Computed values

According to HSE06, Ca2Mg2(CN2)N2 (R-3m) has a calculated least direct gap of 4.23 eV, a density of 2.68 g/cm³ and an energy above competing phases of 12 meV/atom.
According to r2SCAN, AgCuIn2S4 (R3m) has a calculated least direct gap of 0.57 eV.
According to HSE06, CoCaO2 (R-3m, #166) has a calculated least direct gap of 4.21 eV.
At the HSE06 level, zinc-blende AlSb shows a calculated least direct gap of 2.31 eV. In the lab, AlSb (F-43m) shows a smallest direct gap of 2.3 eV (zincblende, 0 K, at zone centre).
At the HSE06 level, Rb2Se2O7 (C2/c) shows a calculated least direct gap of 5.42 eV.
At the r2SCAN level, Co3AlO6 (R-3) shows a calculated least direct gap of 1.66 eV.
According to r²SCAN+rVV10, Bi3NaS5 (P-1, #2) has a calculated least direct gap of 1.71 eV.
According to HSE06, Hf3Ag4S8 (P213, #198) has a calculated least direct gap of 2.18 eV.
According to HSE06, NH4K6Na4Tl4Be6AlF30 (Cm) has a calculated least direct gap of 6.55 eV.
According to r²SCANh, CdGaAlSiAs4 (I-4) has a calculated least direct gap of 1.25 eV, a calculated band gap with spin-orbit coupling of 1.15 eV, a density of 4.79 g/cm³ and an energy above competing phases of 40 meV/atom.
According to HSE06, Ti2HfO6 (Pbcn, #60) has a calculated least direct gap of 4.50 eV, a calculated band gap with spin-orbit coupling of 4.50 eV, a density of 6.30 g/cm³ and an energy above competing phases of 39 meV/atom.
According to r2SCAN, InS (P31m, #157) has a calculated least direct gap of 0.69 eV. In the lab, InS (Pnnm) shows a smallest direct gap of 2.44 eV (single crystal, 300 K, optical measurements).